Computed values

WC predicts that Rb2KAs [P63/mmc] (+0.5% biaxial strain in the (0001) plane) has a near-Fermi-level density of states (DOS, window half-width ≈ 0.2 eV) of 0.641 states/eV per atom.
HSE06+D3(BJ) predicts that triclinic C₁₂H₁₄N₄O₆Hg [P1̄] has a theoretical lowest direct bandgap of 3.737 eV.
MACE-MPA-0 (machine-learned potential) gives Mn4FePtPd4 [P4mm] (remark: not the ground state; doubtful: it relaxed to a cell whose proportions differ from the given one's by over 8%) a C44 of 89.25 GPa, a νH of 0.386, a speed of sound (longitudinal, polycrystalline) of 4.300 km/s, a transverse elastic wave velocity in the polycrystal of 1.851 km/s and a θD from elastic constants of 252.8 K.
Measurements on C18H12CuS12 (P-1) find a volume of 12.90 Å³/atom (293 K, diffraction). HSE06+D3(BJ) predicts that triclinic C₁₈H₁₂CuS₁₂ [P1̄] has an average volume per atom of 12.2 A^3/atom.
DFT (r2SCAN) predicts that monoclinic Ge₈S₅SeTe₂ [P2/m] has a mean Ge-site bond distance (CN = 6) of 2.806 Å.
DFT (PBEsol) gives hexagonal MgZrAu [P6̄2m] a theoretical bandgap energy of 0.00 eV.
DFT (PBEsol) gives RbRh3O6 [C2/m] a ρ of 5.179 g/cm^3, an average nearest-neighbor distance ⟨dNN⟩ of 2.090 Å, a unit cell dimension a of 5.298 Å, a cell parameter along the b axis of 9.173 Å, a unit-cell edge length c of 6.698 Å and a conventional-cell β of 105.1 deg.
DFT (PBEsol) predicts that CoRhAl [F-43m] has a formation energy per atom of -0.04 eV atom⁻¹.
SevenNet-0 (machine-learned potential) predicts that Ir3RuTe8 [R-3] has a lowest zone-centre optic mode frequency (negative when imaginary) of 56.24 1/cm.
PET-MAD-S 1.6 (machine-learned potential) gives trigonal CGe₁₃Si₂ [P3m1] (biaxially strained by +2% in the (0001) plane) an average volume per atom of 21.8 A^3/atom.
hybrid DFT (HSE06) gives Y3PbC [Pm-3m] (+1.6% biaxial strain in the (110) plane, other dimensions held) a near-Fermi-level density of states (DOS, window half-width ≈ 0.2 eV) of 0.393 states/eV per atom.
DFT (r2SCAN) predicts that trigonal In₅AlP₅Sb [P3m1] has an average volume per atom of 26.2 A^3/atom.
r2SCAN+D3(BJ) predicts that monoclinic C₄H₈Cl₂N₈Zn [P2₁/c] (P = 6 GPa) (remark: doubtful) has a hole effective mass (harmonic mean over directions) of 5.582 m_e.
DFT (PBEsol) gives trigonal Mg₂BeCd₃Se₆ [P3m1] (remark: doubtful) a low-frequency dielectric constant of 9.8.
DFT (PBEsol) gives PbMgS2 [P3m1] an average volume per atom of 27.7 A^3/atom.
SevenNet-l3i5 (machine-learned potential) predicts that trigonal VTaNbN₃ [P3m1] (P = 6 GPa) has an average volume per atom of 10.0 A^3/atom.
DFT (PBEsol) gives orthorhombic Mn₂FeAl₂B₂ [Cmmm] a formation energy per atom of -0.49 eV atom⁻¹.
MACE-MPA-0 (machine-learned potential) gives Cu3BiTe4 [I-42m] a bulk modulus K of 40 GPa.
hybrid DFT (HSE06) predicts that AgAuGa2Se4 [I-4] (+2.25% uniaxial strain along [100], other dimensions held) has an average nearest-neighbor distance ⟨dNN⟩ of 2.497 Å, a minimum first-shell distance around Ag of 2.677 Å and a largest Ag–ligand distance in the first coordination shell of 2.677 Å.
rev-vdW-DF2 predicts that rhombohedral CaPS₃ [R3̄] (under uniaxial strain of +3% in the [11̄00] direction) has a strain energy per atom of 3.740 meV per atom and an applied uniaxial stress (σ > 0 for tension) of 1.700 GPa.
DFT (PBEsol) gives MgCdCu4O6 [Pmm2] a formation energy per atom of -1.00 eV atom⁻¹.
DFT (r2SCAN) predicts that Cu2CoCl4 [I-42m] has a magnetization M of 0.43 μB per atom.
DFT (r2SCAN) gives hexagonal LaIr₃Ni₂ [P6/mmm] a formation energy per atom of -0.47 eV atom⁻¹.
BEEF-vdW gives orthorhombic W₄IrPt₃ [Fmm2] (under uniaxial strain of +1.6% in the [010] direction) a near-Fermi-level density of states (DOS, window half-width ≈ 0.2 eV) of 0.595 states/eV per atom.